Computed values

Ag₂ZnGeTe₄ (I4̄) by BEEF-vdW -> volume per atom 32.4 Å3/atom
AuAlSe₂ (I4̄2d) by PET-MAD-S 1.6 (machine-learned potential) -> volume per atom 24.1 Å3/atom
In₃Ga₄P₇ (R3m) by PBEsol -> bulk modulus B0 75 GPa
CaTa2O6 (C2/m) by r2SCAN -> volume per atom 13.8 Å3/atom [lab value: CaTa2O6 (Pnma): volume = 12.41 Å³/atom (diffraction)]
potassium iodate (KIO₃) (Pmn2₁) by PBE0-1/3+SOC -> volume per atom 18.0 Å3/atom [lab value: KIO3 (P1): volume = 17.78 Å³/atom (diffraction)]
Mg2ZnO3 (P3m1), at 6 GPa by N12-SX -> calculated smallest direct gap 4.026 eV
Zr2TiZn (P42/mmc) by HSE06 -> calculated band gap 0.00 eV
Hg₅SSeTe₃ (Cm) by PBEsol -> volume per atom 31.3 Å3/atom
SrBiBS4 (C2/m) by r2SCAN -> lattice constant a 14.46 Å, unit-cell parameter b 6.200 Å, c-axis length 7.598 Å, calculated density 4.345 g/cm³, average nearest-neighbor distance 2.190 Å, angle β between the conventional lattice vectors a and c 102.2 °
Mg₂NiCu (Fm3̄m) by EAM (force field) (remark: without LO-TO splitting) -> highest optical phonon frequency at Γ 286 1/cm
Ti2Ru3Al (P4/mmm) by MS2 -> formation energy from the elements -0.81 eV/atom
SrRuTeO₆ (P312), -2.4% [0001] uniaxial strain, lateral dimensions fixed by PBEsol -> highest spin moment of any atom 1.227 Bohr magnetons, E(ε) − E(0) 2.760 meV/atom, applied uniaxial stress (σ > 0 for tension) -2.646 GPa
BeCu₂GeSe₂S₂ (C2) by r2SCAN -> calculated density 4.795 g/cm³, average nearest-neighbor distance 2.221 Å, lattice constant a 12.12 Å, unit-cell parameter b 5.215 Å, c-axis length 5.227 Å, angle β between the conventional lattice vectors a and c 115.4 °
V2MoO8 (Cmm2), -1% biaxial strain in the (001) plane by CHGNet 0.3.0 (machine-learned potential) -> E(ε) − E(0) 2.150 meV/atom, mean in-plane normal stress in the tension-positive convention -2.438 GPa
GaAl₃N₄ (Amm2) by HSE06 -> calculated smallest direct gap 4.506 eV [lab value: Al0.75Ga0.25N (alloy, wurtzite, P63mc): band gap = 5.25 eV (film, 300 K, deep-UV photoluminescence)]
BaCa4Te5 (C2/m) by PBEsol -> hole effective mass (harmonic mean over directions) 0.319 m0, Hill shear modulus 22.80 GPa, polycrystalline Young's modulus (Hill) 57.03 GPa, Poisson's ratio (Voigt–Reuss–Hill average) 0.251, longitudinal sound velocity vl (polycrystalline) 3.826 km s⁻¹
Pb₃CdSnTe₅ (R3m) by PET-OMAD-S (machine-learned potential) -> elastic stiffness coefficient c44 26.95 GPa, Poisson's ratio (Voigt–Reuss–Hill average) 0.322, longitudinal sound velocity vl (polycrystalline) 2.852 km s⁻¹, polycrystalline shear wave velocity 1.461 km s⁻¹, Debye temperature (elastic) 154.2 K
La₃CoAl₃Si₂ (P6̄2m) by PET-OMat-S (machine-learned potential) -> bulk modulus B0 75 GPa
BaCrF₆ (R3̄) by HSE06 (remark: doubtful) -> calculated band gap 3.33 eV
RbLiTa₂O₆ (Pmm2) by TASK (remark: doubtful) -> hole effective mass (harmonic mean over directions) 1.712 m0
MnBeZn₂O₄ (I4̄2m) by PBE0 -> elastic stiffness coefficient c44 87.69 GPa, highest spin moment of any atom 4.257 Bohr magnetons, Poisson's ratio (Voigt–Reuss–Hill average) 0.335, longitudinal sound velocity vl (polycrystalline) 6.793 km s⁻¹, polycrystalline shear wave velocity 3.385 km s⁻¹, Debye temperature (elastic) 513.9 K
VPd (Pmma), +1.5% [100] uniaxial strain by PBEsol -> longest Pd bond length in the first coordination shell 2.746 Å, strain averaged over the two transverse directions -0.427 %
α-ZnP2 (P43212), -1.5% uniaxial strain along [001] by PBEsol -> calculated band gap 1.26 eV [lab value: unstrained ZnP2 (P41212): band gap = 2.21 eV (optical spectra)]
BaAuO2 (P63/mmc), +1.12% shear strain between [0001] and [11-20] by LDA -> DOS within ~0.2 eV of EF 1.507 states/eV per atom
iron chromium sulfide (FeCr₂S₄) (C2/m), under biaxial strain of -2.4% in the (001) plane, other dimensions fixed by optB88-vdW -> calculated band gap 0.00 eV
platinum silicide (PtSi) (Cmcm) by LAK -> DOS within ~0.2 eV of EF 0.253 states/eV per atom, Fermi-surface average of vF 5.580 10⁵ m/s
Ru2Rh4In5Ga (I4mm), +1% uniaxial strain along [110] by PBEsol -> volume per atom 15.8 Å3/atom
Lu2ScBiO6 (R3) by r²SCAN+rVV10 -> calculated smallest direct gap 3.383 eV
HfRuCoGa (F4̄3m) by PBEsol -> volume per atom 14.0 Å3/atom
Pb₃CdSe₂Te₂ (R3̄m) by PBEsol -> electron effective mass 0.15 m0
Zr₄PdAu (I422), lattice fixed to that of Zr₄PdCu by r2SCAN -> average nearest-neighbor distance 2.778 Å, ⟨dNN⟩ (Au site, 10-fold coordination) 2.806 Å
Nb10MnRe (I4/mmm) by r2SCAN -> lowest ω_opt(Γ) (< 0 if imaginary) 75.27 1/cm